(11$\bar{2}$0)-oriented GaAlNAs surface (space group P3m1), t$_{film}$ = 3.6 Å by PW91 → E$_{vac}$ − E$_{VBM}$ 5.38 eV
PbZrBr6 (space group P312), sheet, 1 layer by r²SCAN+D3(BJ) → E$_{vac}$ − E$_{VBM}$ 7.26 eV
(101)-oriented CaCo$_{2}$As$_{2}$ surface (space group I4/mmm), t$_{film}$ = 3.7 Å by GGA-PBEsol → vacuum work function 4.55 eV
hcp Cd by CHGNet 0.3.0 (machine-learned potential) → atomic volume 22.6 Å³/atom; vs lab value: volume 21.59 Å³/atom (diffraction)
GeCr$_{2}$SiTe$_{6}$ (space group R3), ultrathin sheet, 4-layer-thick film by PBE+D3(BJ) → cleavage energy 0.45 J/m^2
Hf$_{2}$SnS$_{6}$ (space group C2/m), ultrathin sheet, 2-layer-thick film by r²SCAN+rVV10 → EA 5.53 eV
(11$\bar{2}$0)-oriented TiNbC$_{2}$ surface (space group R$\bar{3}$m), t$_{film}$ = 4.6 Å by GGA-PBE → vacuum work function 3.92 eV
WMoO6 (space group Pm) by PBE0@PBE → calculated lowest direct bandgap 4.566 eV